{"formula": "stannous oxide", "case": "two-dimensional structure, biaxially strained in plane by +1.6%", "xc": "MACE-MPA-0 (machine-learned potential)", "remark": "without LO-TO splitting", "highest Γ-point phonon frequency [cm^-1]": 411}
{"formula": "HfTiCN", "sg": "R-3m", "case": "uniaxial strain ε = -2% along [11-20]", "xc": "DFT (PBEsol)", "unit cell dimension a [angstrom]": 3.123, "length of lattice vector c [angstrom]": 30.59, "mass density [g/cm³]": 9.851, "mean nearest-neighbour distance [angstrom]": 2.169, "shortest center-to-vertex distance in the C coordination polyhedron [angstrom]": 2.166, "longest C–neighbour distance in the first coordination sphere [angstrom]": 2.229}
{"formula": "TiSi", "sg": "Cmmm", "case": "-1.5% biaxial strain in the (001) plane", "xc": "DFT (PBEsol)", "atomic volume [Å3/atom]": 14.0}
{"formula": "TiMnNaO4", "sg": "Pnma", "xc": "PBE+U", "atomic volume [Å3/atom]": 11.3}
{"formula": "cubic barium disilicide", "sg": "P4_132", "measured": "BaSi2 (P-3m1): volume = 25.20 Å³/atom (diffraction)", "xc": "WC", "atomic volume [Å3/atom]": 24.9}
{"formula": "GeSi2O6", "sg": "C2", "xc": "rigid-ion Morse (force field)", "remark": "without LO-TO splitting", "highest Γ-point phonon frequency [cm^-1]": 1049}
{"formula": "Sn2Cd3Pt3", "sg": "Pm", "case": "(001)-plane biaxial strain: -2%", "xc": "DFT (PBEsol)", "longest Pt–neighbour distance in the first coordination sphere [angstrom]": 3.643, "out-of-plane strain ε_⊥ for the (001) orientation [%]": 4.047}
{"formula": "ReTe2", "sg": "Pa-3", "xc": "DFT (PBEsol)", "atomic volume [Å3/atom]": 22.5}
{"formula": "Hf8C5", "sg": "R-3m", "xc": "WC", "remark": "doubtful: it includes the strain energy of another functional's geometry", "formation energy [eV per atom]": -0.86}
{"formula": "Mn2PBr", "sg": "P3m1", "xc": "DFT-LDA", "remark": "doubtful: it includes the strain energy of another functional's geometry", "formation energy [eV per atom]": 0.11}
{"formula": "BiFeSrPbO6", "sg": "F-43m", "case": "at 4 GPa", "xc": "r2SCAN meta-GGA", "magnetic moment [μB per atom]": 0.31}
{"formula": "NiCrO2", "sg": "P3m1", "xc": "DFT (PBE)", "maximum site-projected spin moment [μ_B]": 3.131}
{"formula": "HgPbBr4", "case": "two-dimensional structure, lattice parameters set to CdHgBr4 values", "xc": "DFT-LDA", "calculated minimum direct band gap [eV]": 2.176}
{"formula": "Ge5S3Te2", "sg": "I4/mmm", "xc": "RPBE", "remark": "doubtful: it includes the strain energy of another functional's geometry", "formation energy [eV per atom]": -0.01}
{"formula": "GeSi2N4", "sg": "P2_1/m", "xc": "PET-OMat-S+D3(BJ) (machine-learned potential)", "atomic volume [Å3/atom]": 11.1}
{"formula": "Ti2SnPb3O9", "sg": "Cm", "case": "uniaxial strain ε = -0.5% along [010]", "xc": "LDA+U", "remark": "doubtful: the cell may not be fully relaxed", "calculated minimum direct band gap [eV]": 2.736}